Computed values

formula; symmetry; system; theory; remark; result; expt.
CrTe2 (chromium ditelluride); -; two-dimensional (2D) nanosheet; PBE; not the ground state; work function 5.03 eV; -
zinc-blende titanium monocarbide; No. 216; -; PBE; -; "shear modulus (VRH average) 38.67 GPa; Young's modulus (Voigt–Reuss–Hill average) 107.6 GPa; elastic tensor component C11 192.5 GPa; elastic tensor component C12 151.9 GPa; elastic tensor component C44 59.51 GPa"; "TiC (Fm-3m): Young's modulus 473 GPa (nanoindentation); TiC (face centered cubic, Fm-3m): shear modulus 186 GPa"
cubic indium(III) phosphide; No. 216; -; PET-MAD-S 1.6 (machine-learned potential); -; compression modulus 64 GPa; bulk modulus 72.7 GPa
orthorhombic CdZrNi2In; No. 65; -; r²SCAN; -; D(E) averaged from about 0.2 eV below to about 0.2 eV above EF 0.553 states/eV per atom; -
trigonal In4TeSeS2; No. 156; P3m1 ordering, 0% unlike pairs; PET-OMAD-S (machine-learned potential); doubtful: it includes the strain energy of another functional's geometry; ΔE relative to the P3m1 ordered structure (25% unlike pairs) -1.029 meV atom⁻¹; -
trigonal NiCl2 (nickel dichloride); No. 164; -; vdW-DF-cx; -; "shear modulus (VRH average) 18.80 GPa; Young's modulus (Voigt–Reuss–Hill average) 47.05 GPa; maximum local spin moment 1.424 μB; E − E(R-3m) -2.31 meV atom⁻¹; Poisson's ratio (Voigt–Reuss–Hill average) 0.252"; NiCl2 (R-3m): ordered moment 2.11 μB (for Ni)
scheelite-type potassium tetraoxotechnetate(VII); No. 88; under 9 GPa; r²SCAN; without LO-TO splitting; ω_max(Γ) 978 1/cm; -
Sc2GaN3; Immm; -; HSE06; -; calculated band gap 2.00 eV; -
monoclinic Al3GaO6; No. 8; -4.5% biaxial (010) strain at constant perpendicular cell length; HSE06@PBE; -; calculated lowest direct bandgap 6.724 eV; Al3GaO6 (alloy, R-3c): band gap 7.88 eV (film, XPS energy-loss onset)
2H-gallium(III) phosphide; -; -; LDA; -; atomic volume 19.7 Å³ per atom; GaP (F-43m): volume 20.24 Å³/atom (diffraction)
monoclinic MgZnSn2O6; No. 8; using the ZnCdSn2O6 cell parameters; PBE; -; "⟨dNN⟩ 2.041 Å; mean bond length between the Mg site and its 4 nearest neighbours 2.028 Å"; -
GdC2; I4/mmm; -; PBEsol; not the ground state; atomic volume 14.0 Å³ per atom; -
alpha-germanium monotelluride; No. 160; -; r²SCAN; -; lowest q = 0 optical phonon frequency ν_opt (minus sign if imaginary) 104.3 1/cm; -
rhombohedral PbHgSeTe; No. 160; -; LDA; -; calculated lowest direct bandgap 0.689 eV; -
monoclinic MgH4ZnO4; No. 10; biaxial ε∥ = -1.2%, (100) plane; PBE+D3(BJ); -; out-of-plane strain normal to (100) 0.614 %; -
orthorhombic CdZn3O4; No. 38; using the MgZn3O4 cell parameters; PBE; -; "⟨dNN⟩ 1.956 Å; mean bond length between the Cd site and its 4 nearest neighbours 2.146 Å"; -
WMoPdSi3; Amm2; -; r²SCAN; -; calculated band gap 0.00 eV; -
rhombohedral In2GaAlO6; No. 146; biaxial ε∥ = +0.75%, (11-20) plane; PBEsol; -; out-of-plane strain normal to (11-20) -0.552 %; -
tetragonal Ba2HfZrO6; No. 123; biaxial ε∥ = -2.4%, (110) plane; PET-MAD-S 1.6 (machine-learned potential); -; atomic volume 14.2 Å³ per atom; -
hcp magnesium metal; -; biaxial ε∥ = -2%, (0001) plane; PET-OMAD-S (machine-learned potential); -; atomic volume 21.7 Å³ per atom; unstrained Mg (P63/mmc): volume 23.24 Å³/atom (diffraction)
β′-MgAg; -; -; r²SCAN; -; "D(E) averaged from about 0.2 eV below to about 0.2 eV above EF 0.268 states/eV per atom; ħω_p (directional average) 8.640 eV; (ρλ)_avg over directions 9.230 10⁻¹⁶ Ω m²"; -
tetragonal CSi3; No. 115; under 6 GPa; PET-OMAD-S (machine-learned potential); -; lowest q = 0 optical phonon frequency ν_opt (minus sign if imaginary) 214.0 1/cm; -
NiAs-type molybdenum mononitride; -; under 10 GPa; r2SCAN+rVV10; -; "D(E) averaged from about 0.2 eV below to about 0.2 eV above EF 0.439 states/eV per atom; ⟨vF⟩ 7.369 10⁵ m/s"; -
TlSe-type TlInS2; I4/mcm; -; MACE-MPA-0 (machine-learned potential); -; atomic volume 27.3 Å³ per atom; TlInS2 (P63/mmc): volume 23.43 Å³/atom (diffraction)
orthorhombic Ta2NbN3; No. 44; Imm2 ordering, 42% unlike pairs; PBE; -; "D(E) averaged from about 0.4 eV below to about 0.4 eV above EF 0.076 states/eV per atom; ΔE relative to the Imm2 ordered structure (50% unlike pairs) -1.619 meV atom⁻¹"; -
cubic Mg2GeO4 (magnesium orthogermanate); No. 227; biaxial ε∥ = +2%, (110) plane; rigid-ion Morse (force field); -; "E_strained − E_unstrained 8.080 meV atom⁻¹; mean in-plane stress σ∥ (positive = tensile) 6.080 GPa"; -
cubic Ba2TiSnO6; No. 225; -; r2SCAN0; -; calculated band gap 5.76 eV; -
Pd2GeSi; Pmc21; +3.6% shear strain between [001] and [100]; PBEsol; -; "D(E) averaged from about 0.2 eV below to about 0.2 eV above EF 0.284 states/eV per atom; E_strained − E_unstrained 5.181 meV atom⁻¹; tangential stress 3.023 GPa"; -
rhombohedral In3AlSb3As; No. 160; -; LDA; doubtful: it includes the strain energy of another functional's geometry; formation energy per atom -0.10 eV per atom; -
rhombohedral Pd2Co3; No. 166; +1.6% biaxial (001) strain at constant perpendicular cell length; LDA; -; total magnetic moment per atom 1.18 μ_B/atom; -
rock-salt lithium chloride; -; biaxial ε∥ = -1%, (001) plane; r²SCAN; -; average electron effective mass 0.47 mₑ; -
orthorhombic Sr4Fe6SbO12; No. 42; -; PBE+U; -; "lattice parameter a 13.82 Å; unit-cell parameter b 13.86 Å; length of lattice vector c 10.01 Å"; -